Calculated properties

r2SCAN predicts that Ni3Pd4H2 [I-4m2] has an energy of formation of 0.00 eV per atom.
r2SCAN+rVV10 gives LiAg3I4 [P-43m] a net moment of 0.00 μB per atom.
HSE06 gives BaAgSb [P63/mmc] a theoretical least direct gap of 1.01 eV, a density of 6.36 g/cm³ and an energy above competing phases of -142 meV/atom.
rev-vdW-DF2 gives RaSn2As2 [R-3m] a net moment of 0.00 μB per atom.
r2SCAN gives Sr3Lu2O2F8 [I4/mmm] an energy of formation of -4.15 eV per atom.
r2SCAN+rVV10 predicts that TlMn3AlO8 [R-3m] has a shear modulus of 36 GPa and a Young's modulus of 93 GPa.
r2SCAN+rVV10 predicts that La3PI3 [P-31m] has a density of 5.26 g/cm³, an energy above competing phases of 99 meV/atom, a cohesive energy of 4.56 eV/atom and a states at Fermi level of 0.37 per eV per atom.
r2SCAN gives MgFeInTe4 [P3m1] an energy of formation of -0.42 eV per atom.
r2SCAN predicts that Sc2MnFeSi2 [Pmc21] has a theoretical band gap of 0.00 eV.
r2SCAN gives ZrRh6Si4 [P-6m2] an energy of formation of -0.97 eV per atom.
r2SCAN gives Sr2NH2(NH2) [Imm2] a density of 2.95 g/cm³, an energy above competing phases of 68 meV/atom and a cohesive energy of 3.46 eV/atom.
r2SCAN gives Nb3Os5H2 [Cmmm] a shear modulus of 123 GPa and a Young's modulus of 324 GPa.
r2SCAN predicts that Sr2Mn4GeP3 [C2/m] has a density of 4.69 g/cm³, a cohesive energy of 3.91 eV/atom and a states at Fermi level of 0.01 per eV per atom.
r2SCAN+rVV10 with independent particles and HSE06's gap, at long wavelengths gives Ca3AlSb3 [Cmce] (gap: HSE06, wavelength: 589, thickness: 500) a long-wave refractive index by independent particles of 3.16 and a long-wave birefringence by independent particles of 0.090.
PBEsol, harmonic predicts that LiSnF3 [P63mc] has a lowest optical phonon at Γ (negative if imaginary) by PBEsol of 63 cm⁻¹, a highest phonon at Γ without the LO shift by PBEsol of 535 cm⁻¹, a lowest phonon among the waves that double the cell (negative if imaginary) by PBEsol of 47 cm⁻¹, a most imaginary phonon (negative, or 0 if there is none) by PBEsol of 0 cm⁻¹, a top of the phonon spectrum by PBEsol of 535 cm⁻¹ and a mean phonon frequency by PBEsol of 231 cm⁻¹.
HSE06 predicts that K3VO4 (potassium orthovanadate) [Cmc21] has a theoretical least direct gap of 5.54 eV.
r2SCAN gives TlBa2PrCu2O7 [P4/mmm] an energy of formation of -2.01 eV per atom.
r2SCAN+rVV10 gives ZnBeTe2 [P-4m2] a volume of 25.2 Å³ per atom.
r2SCAN predicts that Cs2AgAuO2 [C2/m] has a volume of 30.3 Å³ per atom.
r2SCAN+rVV10 predicts that MgNi2Bi4 [Fmmm] has a volume of 24.4 Å³ per atom.
r2SCAN+U predicts that chromium vanadate-III has a theoretical band gap of 2.44 eV. Experimentally, it has an optical gap of 2.62 eV (from a Tauc plot for direct transitions, at room temperature, by optical absorption, on a pressed polycrystalline pellet).
r2SCAN+U gives SrFeO2Cl [Cmcm] a density of 4.44 g/cm³.
r2SCAN predicts that KAsTe3 [P1] has a net moment of 0.00 μB per atom.
r2SCAN gives Cs5Ni4O9 [Immm] an energy of formation of -1.25 eV per atom.
r2SCAN+U+rVV10 gives BaMnF4 (barium manganese fluoride) [Cmc21] a theoretical least direct gap of 4.09 eV.
r2SCAN gives Ni3Be [Pm-3m] a net moment of 0.36 μB per atom.
r2SCAN predicts that Cs2AuAlAs2 [P42/m] has a net moment of 0.00 μB per atom.
r2SCAN+rVV10 gives CsNaSnSe3 [Cmcm] an energy of formation of -1.00 eV per atom.
PBEsol, quasi-harmonic to first order predicts that Sc2Hf5O13 [P1] has a mean linear thermal expansion at 300 K by PBEsol of 9.0 10⁻⁶/K, a mean linear thermal expansion from 300 to 1000 K by PBEsol of 10.3 10⁻⁶/K and a mean Grüneisen parameter at 300 K by PBEsol of 1.94.
r2SCAN+rVV10 gives Zn2SiS4 [I-4] a volume of 19.7 Å³ per atom.
r2SCAN+rVV10 gives V3F8 [P2/m] an energy of formation of -3.21 eV per atom.
vdW-DF-cx predicts that TiSb2S5 [P2] has an energy of formation of -0.50 eV per atom.